Crystal  Symmetry  Theory  Result  measured
Ba3Be2Si2O9  C2  DFT-r2SCAN  theoretical density 4.51 g/cm³; formation energy with respect to competing phases 85 meV atom⁻¹; E_coh 6.12 eV atom⁻¹  -
tetragonal AuLi2Sn2  I4_1/amd, No. 141  DFT-r2SCAN  atomic volume 21.4 Å³/atom  -
monoclinic AgF4Ni  P2/m, No. 10  r2SCAN+U  largest site-resolved magnetic moment 1.69 μ_B; volume magnetization μ0M 0.15 T; magnitude of the spin polarization at the Fermi level 100 %; energy change from FM to the most stable non-FM ordering 0.0 meV per magnetic atom  -
monoclinic Br3Y  C2/m, No. 12  r2SCAN+D4  heat of formation -2.15 eV atom⁻¹  Br3Y (R-3): formation enthalpy -845.6 kJ/mol (298 K, solution calorimetry in 4 N HX)